[DFT-PBEsol] MgGeN2 (magnesium germanium nitride) [R-3m], biaxially strained by -1.5% in the (0001) plane: longitudinal speed of sound in a polycrystal = 8.899 km/s, transverse speed of sound in a polycrystal = 5.459 km/s, elastic Debye temperature = 855.4 K
[PET-OMAD-S (machine-learned potential)] pyrite-type copper diselenide: longitudinal speed of sound in a polycrystal = 4.010 km/s, transverse speed of sound in a polycrystal = 1.858 km/s, elastic Debye temperature = 236.2 K; vs measured: Debye temperature = 250 K (calorimetric, low-temperature specific heat)
[DFT-PBEsol] InB3N4 [P-43m]: longitudinal speed of sound in a polycrystal = 9.520 km/s, transverse speed of sound in a polycrystal = 5.346 km/s, elastic Debye temperature = 886.1 K
[PET-MAD-S 1.6 (machine-learned potential)] Mo2TiTa [Fm-3m]: longitudinal speed of sound in a polycrystal = 4.717 km/s, transverse speed of sound in a polycrystal = 2.111 km/s, elastic Debye temperature = 278.8 K
[PET-OMAD-S (machine-learned potential)] antifluorite Mg2Sn [Fm-3m], at 1 GPa: longitudinal speed of sound in a polycrystal = 4.534 km/s, transverse speed of sound in a polycrystal = 2.463 km/s, elastic Debye temperature = 280.0 K; vs measured: Mg2Sn (Fm-3m) at ambient pressure: Debye temperature = 340 K (from elastic constants, from measured elastic constants)
[PET-OMAD-S (machine-learned potential)] LaBi3 [Pm-3m]: longitudinal speed of sound in a polycrystal = 2.483 km/s, transverse speed of sound in a polycrystal = 0.978 km/s, elastic Debye temperature = 105.6 K
[PET-OMAD-S (machine-learned potential)] K2S (potassium sulfide) [Fm-3m]: longitudinal speed of sound in a polycrystal = 4.248 km/s, transverse speed of sound in a polycrystal = 2.394 km/s, elastic Debye temperature = 247.5 K
[PET-OMAD-S (machine-learned potential)] zinc-blende BeSe [F-43m], at 4 GPa: longitudinal speed of sound in a polycrystal = 6.012 km/s, transverse speed of sound in a polycrystal = 3.460 km/s, elastic Debye temperature = 453.1 K